First-principles data

- cubic VFe3 [Pm-3m, cubic]: CHGNet 0.3.0 (machine-learned potential) lowest q = 0 optical phonon frequency ν_opt (minus sign if imaginary) 148.8 cm⁻¹
- CdLu3N [Pm-3m]: hybrid DFT (HSE06) lowest q = 0 optical phonon frequency ν_opt (minus sign if imaginary) 85.55 cm⁻¹
- monoclinic ordered GeS1.5Se0.5 [Pm, monoclinic]: rVV10 B_0 39 GPa
- Ta5Al [Cmmm]: PET-OMat-S (machine-learned potential) lowest q = 0 optical phonon frequency ν_opt (minus sign if imaginary) 67.77 cm⁻¹
- lonsdaleite elemental silicon, +2% biaxial strain in the (11-20) plane: PET-OMAD-S (machine-learned potential) E(ε) − E(0) 9.278 meV/atom, avg. in-plane stress (+ = tension) 3.657 GPa
- Sr3ZnO4 [Cmmm]: DFT (PBEsol) lowest q = 0 optical phonon frequency ν_opt (minus sign if imaginary) -86.52 cm⁻¹, orientationally averaged electronic relative permittivity ε_r,∞ 4.452, direction-averaged n(0) 2.110
- FeAu3 [I4/mmm]: PBEsol+SOC net magnetic moment μ 0.8 Bohr magnetons per atom; vs lab value: FeAu3 (alloy, Fm-3m): saturation moment per atom 0.725 μB
- tetragonal Ru4RhAl5 [P4/mmm, tetragonal]: DFT (PBEsol) formation enthalpy -0.7 eV/atom
- tetragonal ordered Mg0.4Zn0.6O [I4/mmm, tetragonal], +3% biaxial strain in the (001) plane, other dimensions held: DFT (PBEsol) calculated E_gap 1.3 eV; vs lab value: Mg0.4Zn0.6O (alloy, wurtzite, P63mc): optical gap 4.35 eV (film, 298 K, approximate, excitonic absorption edge, barrier layers, optical transmittance)
- tetragonal ordered ZnS0.25Se0.5Te0.25 [P-4m2, tetragonal]: DFT (r2SCAN) (remark: without LO-TO splitting) ω_max(Γ) 287 cm⁻¹
- tetragonal ordered Mg0.5Cd0.25Zn0.25O [P-4m2, tetragonal]: PET-OMat-S (machine-learned potential) B_0 111 GPa
- orthorhombic SrSn2 [Pnma, orthorhombic]: optB88-vdW (remark: doubtful: it includes the strain energy of another functional's geometry) formation enthalpy -0.5 eV/atom
- orthorhombic Mn2Co3Al [Cmmm, orthorhombic], +2.25% biaxial strain in the (100) plane: DFT (r2SCAN) lowest q = 0 optical phonon frequency ν_opt (minus sign if imaginary) 151.8 cm⁻¹
- CaCdZn2S4 [Amm2], +1.5% uniaxial strain along [100]: DFT (r2SCAN) static ε_r 9
- tetragonal RbLi2CuS2 [I4/mmm, tetragonal]: MACE-MPA-0 (machine-learned potential) formation enthalpy -1.0 eV/atom
- ScZr4TiSi4 [P4/m]: r²SCAN+SOC (remark: doubtful: it includes the strain energy of another functional's geometry) formation enthalpy -0.9 eV/atom
- SiGe3 [Imm2]: Tersoff (force field) largest normal-mode wavenumber at the simulation cell's Brillouin-zone center 428.8 cm⁻¹, alloy formation energy referenced to the P63/mmc phases of silicon and germanium 5.359 meV/atom
- Pt4Zn [I4/m]: r²SCAN+D3(BJ) formation enthalpy -0.3 eV/atom
- tetragonal Cu2HgPbS4 [I-42m, tetragonal]: optB86b-vdW calculated E_gap 0.0 eV
- Al2InGaN4 [Amm2]: DFT (r2SCAN) calculated E_g (direct) 2.122 eV
- monoclinic ordered LiGaSe1.5Te0.5 [C2, monoclinic], +2% biaxial strain in the (010) plane: DD-r²SCANH+SOC calculated E_g (direct) 3.209 eV
- tetragonal LiNaSO4 [I-4, tetragonal]: PBEsol+D3 B_0 39 GPa
- orthorhombic Ti3Au2NiGaAl2 [Amm2, orthorhombic]: DFT (r2SCAN) ρ_calc 8.534 g cm⁻³, mean nearest-neighbour distance 2.564 Å, a 3.162 Å, b-axis lattice constant 12.36 Å, unit-cell parameter c 7.168 Å, mean distance between the gold site and the 11 closest atoms 2.812 Å
- rhombohedral CaTlSeCl [R3m, rhombohedral]: rVV10 CBM effective mass 1.20 m₀